Simulation summary

Calculations on SRO [Imma, no. 74] (shear strain of +1.5% between the [010] and [100] directions) with DFT (PBEsol) yield an electronic density of states near the Fermi level (within about 0.2 eV) of 0.494 states/eV per atom, a spin polarisation in the vicinity of the Fermi level of -20.71 %, a maximum local spin moment of 0.950 Bohr magnetons, a strain energy of 0.066 meV per atom and a τ_shear of 0.155 GPa. As measured, SrRuO3 (Pnma) has an ordered moment of 1.4 μB (for Ru, at a low temperature, by neutron diffraction, on a powder).
With DFT (PBEsol), we obtain for TaNb4N5 [Cm] (-3% biaxial strain in the (001) plane) an electronic density of states near the Fermi level (within about 0.2 eV) of 0.107 states/eV per atom, a strain energy of 47.07 meV per atom and a ⟨σ∥⟩ (tension positive) of -24.81 GPa.
With DFT (PBE), we obtain for CuAl [Pm-3m, no. 221] an electronic density of states near the Fermi level (within about 0.2 eV) of 0.343 states/eV per atom and a mean carrier speed at the Fermi energy of 8.944 10⁵ m/s.
Calculations on B2 CoGa with DFT (r2SCAN) yield an electronic density of states near the Fermi level (within about 0.2 eV) of 0.525 states/eV per atom and a mean carrier speed at the Fermi energy of 2.638 10⁵ m/s.
With DFT (LDA), we obtain for CuSbTe2 [R3m] (at 6 GPa) an electronic density of states near the Fermi level (within about 0.2 eV) of 0.515 states/eV per atom and a mean carrier speed at the Fermi energy of 7.063 10⁵ m/s.
With DFT (r2SCAN), we obtain for CoTi [Pm-3m, no. 221] an electronic density of states near the Fermi level (within about 0.2 eV) of 0.596 states/eV per atom, a mean carrier speed at the Fermi energy of 4.196 10⁵ m/s, a polycrystalline shear modulus in the Voigt-Reuss-Hill approximation of 88.92 GPa, a Hill-averaged Young's modulus of 225.2 GPa, a single-crystal elastic constant C11 of 274.0 GPa and a single-crystal elastic constant C12 of 104.2 GPa. When it is measured, the shear modulus is 54 GPa, the Young's modulus is 143 GPa, the C11 is 203 GPa (rectangular parallelepiped resonance) and the C12 is 129 GPa (rectangular parallelepiped resonance).
Calculations on Mg4PdZn [C2/m, no. 12] (-0.5% [010] uniaxial strain) with DFT (LDA) yield an electronic density of states near the Fermi level (within about 0.2 eV) of 0.286 states/eV per atom.
With DFT (PBEsol), we obtain for TaNbCN [Pm, no. 6] ((001)-plane biaxial strain: +2%) an electronic density of states near the Fermi level (within about 0.2 eV) of 0.556 states/eV per atom, a strain energy of 19.30 meV per atom and a ⟨σ∥⟩ (tension positive) of 13.73 GPa.